Computed values

tetragonal InCu2Mg3 (P4/mmm)
functional: r²SCAN
ΔHf: -0.08 eV atom⁻¹

trigonal CuAgLi (P3m1)
functional: HSE
ΔHf: 0.00 eV atom⁻¹

CaAgInSe3 (Cm)
functional: GGA-PBEsol
ΔHf: -0.80 eV atom⁻¹

Y3Al4Ge2 (P-62m)
functional: GGA-PBEsol
ΔHf: -0.64 eV atom⁻¹

cubic MgO2
functional: DFT-LDA
ΔHf: -2.05 eV atom⁻¹
lab value: formation enthalpy -148.9 kcal/mol (298 K)

tetragonal AlCuPd2 (P4/mmm)
functional: HSE
remark: doubtful: it includes the strain energy of another functional's geometry
ΔHf: -0.76 eV atom⁻¹

orthorhombic ordered Mg0.4Zn0.6O (Imm2)
functional: r²SCAN
ΔHf: -2.11 eV atom⁻¹

Ta2Ti4CN2 (C2)
functional: HSE
remark: doubtful: it includes the strain energy of another functional's geometry
ΔHf: -1.08 eV atom⁻¹

orthorhombic PdRhWV (Pmmm)
functional: mBEEF
ΔHf: -0.23 eV atom⁻¹

monoclinic Sn3Ca2O8 (C2/m)
functional: GGA-PBEsol
ΔHf: -2.21 eV atom⁻¹

cubic ZnPt7 (Fm-3m)
functional: r²SCAN
ΔHf: -0.22 eV atom⁻¹

Cu3GeN (Pm-3m)
functional: PET-OMat-S (machine-learned potential)
ΔHf: 0.37 eV atom⁻¹

tetragonal Ga2Ru3Ta (P4/mmm)
functional: HSE
ΔHf: -0.65 eV atom⁻¹

cubic SnV3N (Pm-3m)
functional: HSE
ΔHf: -0.54 eV atom⁻¹

hexagonal Gd2O2S (P-3m1)
functional: HSE
ΔHf: -3.28 eV atom⁻¹
lab value: formation enthalpy -1744 kJ/mol, or -3.615 eV/atom (powder, average of compiled experimental values)

tetragonal SnAlCuS4 (I-4)
functional: r²SCAN+SOC
ΔHf: -0.76 eV atom⁻¹

Zr2SSeTe2 (Pm)
functional: r²SCAN+D3(BJ)
ΔHf: -1.39 eV atom⁻¹

tetragonal Nb2ZrN3 (P4/nmm)
functional: mBEEF
ΔHf: -1.28 eV atom⁻¹

InGa5Al2Sb8 (R3m)
functional: r²SCAN
ΔHf: -0.23 eV atom⁻¹

rhombohedral ordered Ga0.2Al0.8N (R3m)
functional: GAM
ΔHf: -0.52 eV atom⁻¹

RbAgSe (P63/mmc)
functional: GGA-PBEsol
ΔHf: -0.66 eV atom⁻¹

tetragonal SrCaSb (I4/mmm)
functional: GGA-PBEsol
ΔHf: -0.82 eV atom⁻¹

tetragonal HgCuLiSiS4 (I-4)
functional: GGA-PBEsol
ΔHf: -0.67 eV atom⁻¹

monoclinic CdLi2SiSe3Te (Cm)
functional: DFT-LDA
remark: doubtful: it includes the strain energy of another functional's geometry
ΔHf: -0.70 eV atom⁻¹

cubic CdCa2Si (Fm-3m)
functional: PET-OMAD-S (machine-learned potential)
ΔHf: -0.38 eV atom⁻¹

tetragonal TaTiC2 (P4mm)
functional: BEEF-vdW
ΔHf: -0.81 eV atom⁻¹

L12 Ag3Au
functional: OFR2
ΔHf: -0.05 eV atom⁻¹

KNaCdSe2 (I-4m2)
functional: r²SCAN+D3(BJ)
ΔHf: -1.10 eV atom⁻¹

tetragonal Sn3RhLa (I4mm)
functional: HSE
remark: doubtful: it includes the strain energy of another functional's geometry
ΔHf: -0.79 eV atom⁻¹

NaSr2CsCl6 (R3)
functional: vdW-DF2
ΔHf: -2.55 eV atom⁻¹

triclinic MgRbAsBrCl5 (P1)
functional: r²SCAN
ΔHf: -1.53 eV atom⁻¹

monoclinic Mn3CoFe2 (P2/m)
functional: GGA-PBEsol
remark: not the ground state; doubtful
ΔHf: 0.00 eV atom⁻¹